Simulation summary

When GeBiGaSe4 in I-4m2 is calculated with PET-MAD-S 1.6 (machine-learned potential), the formation energy is -0.21 eV per atom.
We ran rVV10 on alpha-SnS in Pnma (+2.4% biaxial strain in the (100) plane) and found that its lattice constant a is 11.32 Å, its lattice constant b is 4.162 Å, its lattice constant c is 4.541 Å, its density is 4.682 g/cm³, its mean distance to the nearest neighbour is 2.682 Å and its shortest distance from Sn to its first shell of neighbours is 2.682 Å. In experiments on SnS (Pnma), a = 11.32, b = 4.05, c = 4.242 Å (diffraction, on the paper's own axes). In experiments on unstrained SnS (orthorhombic, Pnma), the density is 5.22 g/cm³ (298 K).
When Hf2ZrSSe5 in No. 156 ((0001) in-plane biaxial strain of +1.6%, no out-of-plane cell relaxation) is calculated with HSE06, the computed smallest direct gap is 1.656 eV.
We ran PBEsol on CrNbS4 in No. 65 (in the ferromagnetic phase) and found that its magnetic moment is 0.41 μB per atom.
We ran WC on K2NaCl3 in No. 139 and found that its electron effective mass is 0.44 electron masses.
When Ga4P3As in No. 38 is calculated with r2SCAN, the volume is 20.8 Å³ per atom.
We ran PBE on HfNb3Si3Ge in No. 6 and found that its density of states within about 0.2 eV of the Fermi level is 0.573 states/eV per atom.
We ran PET-OMat-S (machine-learned potential) on hexagonal-diamond Ge in No. 194 and found that its volume is 24.0 Å³ per atom. Experiment gives Ge (Fd-3m) a volume of 22.63 Å³/atom (298 K, diffraction).
When SnSi2 in No. 225 is calculated with PBEsol, the density is 4.286 g/cm³, the mean distance to the nearest neighbour is 2.802 Å, the lattice constant a is 6.472 Å and the shortest distance from Sn to another atom is 2.802 Å.
We ran PBE+D3(BJ) on W2Mo2Se7Te in No. 156 (-4.5% (0001) biaxial strain) and found that its volume is 18.9 Å³ per atom.
When In2GaP3 in No. 8 is calculated with MACE-MPA-0 (machine-learned potential), the shear modulus (Hill average) is 32.53 GPa, the Young's modulus (Hill average) is 84.67 GPa, the Poisson's ratio (Hill average) is 0.301, the Vickers hardness (empirical estimate) is 4.912 GPa, the longitudinal speed of sound in a polycrystal is 5.106 km/s and the transverse speed of sound in a polycrystal is 2.723 km/s.
We ran HSE06@PBE on Ge3N4 in No. 220 and found that its computed band gap is 3.16 eV.